Computed values

| Compound | Space group | System | Theory | Remark | Result | experiment |
|---|---|---|---|---|---|---|
| Cd3SSeTe | Imm2, orthorhombic | under biaxial strain of +2% in the (001) plane | Stillinger-Weber (force field) | - | energy relative to the unstrained structure 5.554 meV/atom; average in-plane normal stress (+ tensile, − compressive) 1.538 GPa | - |
| Sc2GaAlSe6 | Cm, monoclinic | - | optB88-vdW | - | electron effective mass m* 0.32 m_0 | - |
| WMoSi4 | C2/m, monoclinic | under biaxial strain of +1% in the (001) plane | PBEsol | - | lattice parameter a 8.529 Å; b-axis length 3.227 Å; cell length c 6.373 Å; theoretical density 8.036 g/cm3; nearest-neighbor distance averaged over all atoms 2.603 Å; minimum first-shell coordination distance d_min of W 2.609 Å | - |
| CsTlTiF6 | P3m1, trigonal | -3% axial strain in the [11-20] direction | LDA | doubtful | electron effective mass m* 6.51 m_0 | - |
| CuPt-ordered Ga2PAs | R3m | - | GFN1-xTB (tight binding) | - | VRH shear modulus G 34.34 GPa; Young's modulus (Voigt–Reuss–Hill average) 87.17 GPa; elastic constant C11 115.0 GPa; elastic constant C12 41.28 GPa; elastic constant C13 33.22 GPa; elastic constant C33 121.1 GPa | - |
| Mo2SbTe3 | P3m1 | - | vdW-DF-C09 | doubtful: it includes the strain energy of another functional's geometry | formation enthalpy 0.23 eV atom⁻¹ | - |
| Na4Fe3ZnF12 | Im-3m | - | r2SCAN | - | max. atomic spin moment ms 3.700 μB | - |
| rhombohedral KNbO3 | - | - | r2SCAN | - | theoretical band gap Eg 2.58 eV | - |
| Si4GeSn3 | R3m | +1.6% biaxial strain in the (0001) plane | PET-MAD-S 1.6 (machine-learned potential) | - | energy relative to the unstrained structure 4.694 meV/atom; average in-plane normal stress (+ tensile, − compressive) 1.813 GPa | - |
| Bi2VSbO8 | I-4 | - | PBE | - | direction-averaged hole mass mh (harmonic mean) 1.296 m_0 | - |
| VN | P63mc | - | PBE | - | density of states at the Fermi level 0.471 states/eV per atom; ⟨vF⟩ 2.310 10⁵ m/s; energy per atom referenced to the WC-type structure 354.6 meV/atom | - |
| BP | Fmm2, orthorhombic | - | GFN1-xTB (tight binding) | without LO-TO splitting | highest Γ-point phonon frequency 917 cm-1 | BP (zinc blende, F-43m): highest zone-centre phonon = 794 cm⁻¹ (300 K, Raman scattering) |
| Mg3Y2As4 | P-43m, cubic | (001) in-plane biaxial strain of +1.5%, no out-of-plane cell relaxation | MACE-MPA-0 (machine-learned potential) | - | energy relative to the unstrained structure 4.770 meV/atom; average in-plane normal stress (+ tensile, − compressive) 1.692 GPa | - |
| CsCuCoF5 | C2/c, monoclinic | - | PBE+U | - | theoretical k-mesh bandgap (can be wider than the actual bandgap, values under 0.1 eV given as 0) 0.87 eV | - |
| B2NP | Cmm2, orthorhombic | under 4.5 GPa | PET-OMAD-S+D3(BJ) (machine-learned potential) | - | mean atomic volume 10.8 A^3/atom | - |
| CoPd | Cmmm, orthorhombic | uniaxial [001] strain of +2%, laterally clamped | PBEsol | - | total magnetic moment per atom 1.09 μB/atom | unstrained CoPd (phase not stated): saturation moment per atom = 1.16 μB |
| ZrTi3Nb2N6 | P4/mmm, tetragonal | +3% axial strain in the [100] direction | LDA | - | theoretical band gap Eg 0.00 eV | - |
| Ge2HfZrO6 | R3m, rhombohedral | - | AM05 | - | mean atomic volume 14.1 A^3/atom | - |
| Ruddlesden-Popper Sr2SnO4 | I4/mmm | +1.5% biaxial strain in the (001) plane, other dimensions held | PBE | - | nearest-neighbor distance averaged over all atoms 2.177 Å; minimum first-shell coordination distance d_min of O 2.080 Å; longest O–neighbour distance in the first coordination sphere 2.091 Å | - |
| Cd6S2SeTe3 | Cm, monoclinic | under biaxial strain of +1% in the (001) plane | LDA | - | longest S–neighbour distance in the first coordination sphere 2.560 Å; εzz (z normal to the (001) plane) -1.232 % | - |
| GeSi2 | Cm | -1% uniaxial strain along [100] | PET-MAD-S 1.6 (machine-learned potential) | - | energy relative to the unstrained structure 0.923 meV/atom; uniaxial stress σ (positive in tension) -1.381 GPa | - |
| AgPtCu | P3m1, trigonal | - | PBEsol | - | electronic DOS in a window of about ±0.2 eV centered on the Fermi energy 0.361 states/eV per atom; ⟨vF⟩ 8.479 10⁵ m/s | - |
| VSnSe4 | P-3m1, trigonal | - | PBE+D3(BJ) | - | electronic DOS in a window of about ±0.2 eV centered on the Fermi energy 0.442 states/eV per atom; spin polarisation near the Fermi level 69.42 %; max. atomic spin moment ms 1.325 μB | - |
| Mo2FeB2 | P4/mbm, tetragonal | -1% axial strain in the [100] direction | SevenNet-0 (machine-learned potential) | - | energy relative to the unstrained structure 0.621 meV/atom; uniaxial stress σ (positive in tension) -1.895 GPa | - |
| alpha-SnCN2H5I3 | Amm2 | - | PET-OMat-S (machine-learned potential) | - | mean atomic volume 22.2 A^3/atom | volume = 21.13 Å³/atom (340 K, diffraction) |
| demicheleite-(Cl) (BiSCl) | - | under biaxial strain of +1% in the (001) plane | PBE+D3(BJ) | - | mean atomic volume 25.4 A^3/atom | unstrained BiSCl (Pnma): volume = 25.79 Å³/atom (diffraction) |
| Ga2B3N4As | R3m, rhombohedral | under biaxial strain of +1.2% in the (0001) plane | PBE | - | theoretical band gap Eg 0.00 eV | - |
| Ru2Co3Zn5 | P-6m2, hexagonal | - | PBE | - | theoretical density 8.877 g/cm3; nearest-neighbor distance averaged over all atoms 2.573 Å; lattice parameter a 2.671 Å; cell length c 21.38 Å; average distance from the Zn site to its 12 nearest neighbors 2.704 Å | - |
| Ge3Si | C2/m, monoclinic | +1% axial strain in the [001] direction | HSE06 | doubtful: the step to a band edge, which was taken from another method's bands, may not hold here | theoretical band gap Eg 0.94 eV | - |
| Pb2Zn2SeTe3 | Pmmm | - | PBE | - | mean atomic volume 29.1 A^3/atom | - |
| CaLaRu2O6 | Fm-3m | - | PBEsol | - | theoretical band gap Eg 0.00 eV | - |
| orthorhombic GeSe | - | - | LDA | - | theoretical band gap Eg 0.57 eV | band gap = 1.2 eV (optical) |